First-principles data

formula & symmetry & case & theory & result & experimental value \\
\hline
zinc indium selenide & P-42m, tetragonal & - & GW (G0W0@r2SCAN) & computed Eg^dir 2.028 eV & ZnIn2Se4 (alloy, I-42m): smallest direct gap 1.82 eV \\
SrB2HfO6 & R-3c & on the lattice of BaB2HfO6 & DD-PBE0 & computed Eg^dir 8.177 eV & - \\
LuSc2InN4 & I4/mmm, tetragonal & - & HSE06 & computed Eg^dir 1.714 eV & - \\
ordered GaP0.75As0.25 & P-43m, cubic & - & SOGGA11-X & computed Eg^dir 3.699 eV & - \\
BF2 & P21/c, monoclinic & at p = 4 GPa & PBE0 & computed Eg^dir 7.498 eV & - \\
TiGe3C4 & R3m, rhombohedral & - & HSE06 & computed Eg^dir 2.547 eV & - \\
InAl4Sb3As2 & R3m, rhombohedral & - & PBEsol & computed Eg^dir 0.428 eV & - \\
LiNbO3-type ZnSnO3 & R3c & +2.25% uniaxial strain along [0001] & HSE06 & computed Eg^dir 3.007 eV & unstrained ZnSnO3 (R3c): band gap 3.4 eV \\
rubidium tetrachlorozincate & I4/mmm, tetragonal & constrained to the Rb2CdCl4 lattice & HSE06 & computed Eg^dir 5.027 eV & - \\
CdSn2I6 & C2/m & +1% uniaxial strain along [100] & HSE06 & computed Eg^dir 2.583 eV & - \\
Cs2NaRhI4Br2 & C2/m, monoclinic & constrained to the Rb2NaRhI4Br2 lattice & LDA & computed Eg^dir 1.195 eV & - \\
pyrochlore Lu2Ti2O7 & Fd-3m & +1% biaxial strain in the (001) plane & OFR2 & computed Eg^dir 2.680 eV & - \\
hydrogen bromide phase III & - & at p = 1.5 GPa & evGW0@r2SCAN & computed Eg^dir 7.953 eV & - \\
RbNaCdS2 & I-4m2, tetragonal & - & HSE06 & computed Eg^dir 2.563 eV & - \\
Mg2Hg3Zn3S8 & P3m1, trigonal & - & LDA & computed Eg^dir 0.320 eV & - \\
digallium pentatelluride & I4/m, tetragonal & [001], [110] shear strain component = +2.4% & DD-PBE0+SOC & computed Eg^dir 1.392 eV & Ga2Te5 (I4/m): smallest direct gap 1.36 eV (film, optical absorption corrected for scattering) \\
Cd3In2GaP3Se3 & Cm, monoclinic & at p = 2 GPa & LDA & computed Eg^dir 0.589 eV & - \\
GaAl4NAs4 & Imm2, orthorhombic & at p = 6 GPa & HSE06 & computed Eg^dir 0.684 eV & - \\
ordered MgSe0.8Te0.2 & R3m, rhombohedral & - & HSE06 & computed Eg^dir 2.401 eV; harmonic average of the effective mass of holes over crystal directions 0.507 mₑ & - \\
Li2BaCaSb2 & P-3m1 & - & MS0 & computed Eg^dir 1.139 eV & - \\
In2Ga2AlP5 & Imm2, orthorhombic & - & HISS & computed Eg^dir 2.293 eV & - \\
Ga3P2As & I-4m2, tetragonal & - & SCAN+rVV10 & computed Eg^dir 1.649 eV & - \\
LiHgBr3 & C2/m, monoclinic & biaxial ε∥ = +1%, (001) plane & rVV10 & computed Eg^dir 1.471 eV & - \\
CdI2-type SiS2 & P-3m1 & - & PBEsol+D3(BJ) & computed Eg^dir 2.008 eV & - \\